As measured, Ba2OTe (P4/nmm) has a band gap of 2.93 eV (single crystal, optical absorption edge).
Task: estimate the DD-RSH-CAM with spin-orbit coupling result for Ba2OTe [P4/nmm].
Answer: calculated E_g 2.8 eV

Task: estimate the HSE06 hybrid DFT result for Zn3SbI3 [Pm].
Answer: calculated E_g^dir 1.89 eV

Q: What does phonons at Γ and the response to a field (r2SCAN+rVV10) give for rucklidgeite (PbBi2Te4)?
A: The ε_s (AMSET input) is 87.9 and the effective polar-mode energy E_po is 15 meV.

Task: estimate the r2SCAN, for the best-conducting or the mean polarisation result for Ni6Zn2C [P4/mmm] (remark: above a zero of ε1 at 0.21 eV that is too damped to count).
Answer: lowest plasmon resonance energy (max-conductivity or avg. polarization) 15.09 eV

Q: What does r2SCAN+rVV10 give for the (100) surface of MgZn2S3 [Cmc21]?
A: The surface energy is 0.6 J/m².

Task: estimate the r2SCAN+rVV10 result for CsMgGaF6 [Imma].
Answer: bulk modulus 65 GPa

Q: What does r2SCAN+rVV10 give for Na2Pt(OH)6 [R-3]?
A: The shear modulus G is 20 GPa and the modulus of elasticity in tension is 50 GPa.

Task: estimate the HSE06 hybrid DFT result for Hg3F2 [Fdd2].
Answer: calculated E_g^dir 1.68 eV